Computed values

LiCr4Rh(CO)20(C2HNF2)3(CN)F2 (P1) by DFT-HSE06 → calculated least direct gap 1.93 eV
YCd(OH)3Cl2 (P21/m) by HSE06+D3 → calculated least direct gap 2.70 eV, calculated band gap with spin-orbit coupling 2.68 eV, density 3.82 g/cm³, energy above competing phases 65 meV/atom
MgHgCdZnTe4 (I-4) by HSE06+D3 → calculated least direct gap 1.76 eV, calculated band gap with spin-orbit coupling 1.47 eV, density 6.02 g/cm³, energy above competing phases 24 meV/atom
β-VLi₃O₄ by r²SCAN+U → calculated least direct gap 4.54 eV; vs expt.: optical gap = 3.87 eV (single crystal, UV-visible transmission edge)
orthorhombic ReB₃O₈ (No. 38) by DFT-r2SCAN → calculated least direct gap 3.67 eV
monoclinic Al₃Au₂AgO₆ (No. 12) by DFT-HSE06 → calculated least direct gap 2.23 eV, calculated band gap with spin-orbit coupling 2.12 eV
monoclinic Hf₂Ag₅F₁₃ (No. 12) by DFT-HSE06 → calculated least direct gap 3.80 eV, calculated band gap with spin-orbit coupling 3.73 eV
cubic Y₃SbO₆ (No. 199) by DFT-HSE06 → calculated least direct gap 3.53 eV, calculated band gap with spin-orbit coupling 3.52 eV, density 5.33 g/cm³, energy above competing phases 123 meV/atom
trigonal LiBO₂ (No. 152) by DFT-HSE06 → calculated least direct gap 9.79 eV; vs expt.: LiBO2 (P21/c): optical gap = 7.56 eV (vacuum-UV transmission cutoff)
monoclinic ScMg₂SbN₄ (No. 15) by DFT-HSE06 → calculated least direct gap 3.37 eV, calculated band gap with spin-orbit coupling 3.37 eV
orthorhombic HfAgCsS₃ (No. 63) by DFT-HSE06 → calculated least direct gap 1.86 eV, calculated band gap with spin-orbit coupling 1.85 eV, density 5.58 g/cm³, energy above competing phases 49 meV/atom
Sr2LaTaO6 (Pc) by DFT-HSE06 → calculated least direct gap 5.97 eV
trigonal Al₁₄Si₃N₁₈ (No. 156) by DFT-HSE06 → calculated least direct gap 4.48 eV
trigonal Th₂LaCsO₆ (No. 164) by DFT-HSE06 → calculated least direct gap 4.16 eV, calculated band gap with spin-orbit coupling 4.06 eV, density 7.90 g/cm³, energy above competing phases 59 meV/atom
TlAcW2O8 (I-4) by DFT-HSE06 → calculated least direct gap 4.48 eV, calculated band gap with spin-orbit coupling 4.43 eV
tetragonal MoLa₂O₆ (No. 121) by DFT-HSE06 → calculated least direct gap 5.31 eV, density 5.26 g/cm³, energy above competing phases 63 meV/atom; vs expt.: band gap = 3.65 eV (powder, absorption edge from reflection spectrum)
monoclinic Mg₃Te₂Se (No. 9) by DFT-HSE06 → calculated least direct gap 3.20 eV
tetragonal CoNd₂O₄ (No. 139) by DFT-HSE06 (remark: 4f levels left out) → calculated least direct gap 3.53 eV
cubic Ti₃Mg₂O₈ (No. 212) by HSEsol → calculated least direct gap 5.37 eV, density 3.64 g/cm³, energy above competing phases 39 meV/atom
tetragonal Ga₄Cu₄Si₇P₁₂S₄ (No. 81) by DFT-HSE06 → calculated least direct gap 1.83 eV, density 3.50 g/cm³
zinc-blende InP (No. 216) by DFT-HSE06 → calculated least direct gap 1.42 eV; vs expt.: band gap = 1.35 eV (300 K)
chalcopyrite MgGeP₂ by DFT-HSE06 → calculated least direct gap 2.11 eV; vs expt.: MgGeP2 (sphalerite, F-43m): band gap = 2.0 eV
rhombohedral ThBaP₂ (No. 166) by DFT-HSE06 → calculated least direct gap 1.03 eV, calculated band gap with spin-orbit coupling 0.73 eV
orthorhombic MgCs₂GeTe₄ (No. 70) by r²SCAN+rVV10 → calculated least direct gap 1.16 eV